At the r2SCAN level, CHf2N (R3m, rhombohedral) shows a ρλ figure of merit for basal-plane transport of 17.06 10⁻¹⁶ Ω m² and a ρ_0λ along c of 15.22 10⁻¹⁶ Ω m².

At the PBEsol level, alpha-PtTi shows a ρ_calc of 13.37 g/cc, an avg. NN distance r_NN of 2.723 Å, an a-axis lattice constant of 4.571 Å, a cell parameter along the b axis of 2.739 Å, a lattice parameter c of 4.822 Å and an average nearest-neighbor distance at the 12-coordinate Ti site of 2.783 Å. Measurements on PtTi (Pmma) find a = 4.59 Å (powder, X-ray diffraction, on the paper's own axes).

According to PBE0, KO2Sc (R-3m, rhombohedral) has a calculated E_gap of 6.14 eV.

According to PET-MAD-S 1.6 (machine-learned potential), cubic gallium monophosphide has a cell volume per atom of 20.2 Å^3/atom. Experiment gives GaP (F-43m) a volume of 20.24 Å³/atom (diffraction).

According to r2SCAN, Cd2HgLa3 (P-3m1, trigonal) has a cell volume per atom of 30.1 Å^3/atom.

At the PET-OMAD-S (machine-learned potential) level, GaInN3Sc (P3m1, trigonal) shows a C44 of 87.17 GPa, a VRH Poisson's ratio of 0.293, a polycrystalline P-wave velocity of 6.842 km s⁻¹, a speed of sound (shear waves, polycrystal) of 3.703 km s⁻¹ and a Θ_D (elastic) of 552.5 K.

At the r2SCAN level, hexagonal rhenium diboride (at 12 GPa) shows a calculated E_gap of 0.00 eV.

At the PBEsol level, B2 MgY (Pm-3m, cubic) (remark: without LO-TO splitting) shows a highest-frequency Γ mode without LO–TO splitting of 229 1/cm.